Computed values

perovskite RhNdO3 (space group Pnma) by HSE06 (remark: 4f levels left out) -> calculated Eg 2.3 eV
ordered Hg0.5Zn0.5BeSe2 (space group I-42m) by r2SCAN+rVV10 -> calculated Eg 1.9 eV
Th2BaS5 (space group P21/c) by HSE06 -> calculated Eg 2.6 eV
Al5O9B (space group Cmc21) by HSE06 -> calculated Eg 6.8 eV
HgMg2Te3 (space group Cc) by DD-RSH-CAM with spin-orbit coupling -> calculated Eg 2.2 eV
barium tetrafluoroborate (space group C2/m) by HSE06 -> calculated Eg 10.6 eV
InSbSe (space group P21/m) by HSE06 -> calculated Eg 1.1 eV
ScMg2SbO6 (space group R3) by r²SCAN -> calculated Eg 4.6 eV
Bi4Ti3O12 (space group Aea2) by DD-r2SCANH with spin-orbit coupling -> calculated Eg 3.8 eV [observed: band gap 3.33 eV (orthorhombic layered perovskite (Aurivillius), powder, UV-vis diffuse reflectance spectroscopy)]
IrSnSe (space group P21/c) by DD-r2SCANH with spin-orbit coupling -> calculated Eg 0.8 eV
ScTe3 (space group P21/m) by HSE06 -> calculated Eg 0.0 eV
BaSb8 (space group P-1) by r²SCAN -> calculated Eg 0.3 eV
LaGaTe2 (space group P21/m) by r2SCANh -> calculated Eg 1.7 eV
In2AgAsSe2 (space group I-4m2) by HSE06 -> calculated Eg 0.5 eV
Pt7Rh2 (space group P-31m) by r2SCAN+rVV10 -> calculated Eg 0.0 eV
Sr2CaB2O6 (space group C2/m) by HSE06 -> calculated Eg 5.7 eV
zinc blende beryllium sulfide by HSE06 -> calculated Eg 4.1 eV [observed: band gap 5.5 eV]
InYBaO4 (space group Pca21) by HSE06 -> calculated Eg 4.0 eV
VNa2O3 (space group Pnma) by HSE06 -> calculated Eg 3.6 eV
rock salt tin(II) telluride by HSE06 (remark: without spin-orbit coupling) -> calculated Eg 0.2 eV [observed: band gap 0.18 eV (NaCl type, 300 K)]
perovskite barium stannate by HSE06 -> calculated Eg 2.5 eV [observed: band gap 3.1 eV (perovskite)]
ordered Mg0.75Zn0.25Se (space group P-43m) by HSE06 -> calculated Eg 3.2 eV
NbBi3O7 (space group P-1) by DD-RSH-CAM with spin-orbit coupling -> calculated Eg 4.4 eV
SnTiO4 (space group Cmmm) by evGW0 -> calculated Eg 4.1 eV
Sn5Te6 (space group R-3m) by HSE06 -> calculated Eg 0.0 eV
Y4Ge2N (space group I4/mmm) by r²SCAN -> calculated Eg 0.0 eV
In5TlS8 (space group Cm) by an optimally tuned hybrid with spin-orbit coupling -> calculated Eg 2.8 eV
Cd3Te2Se (space group Imm2) by HSE06 -> calculated Eg 1.4 eV
3C-silicon carbide by HSE06 -> calculated Eg 2.2 eV [observed: band gap 2.3 eV (β (cubic, 3C))]
Sn4RhNi (space group I422) by r²SCAN -> calculated Eg 0.0 eV
KMg2Al3Si2O10F2 (space group C2) by HSE06 -> calculated Eg 6.9 eV
Sr3Ge2N2 (space group P21/m) by r²SCAN -> calculated Eg 0.0 eV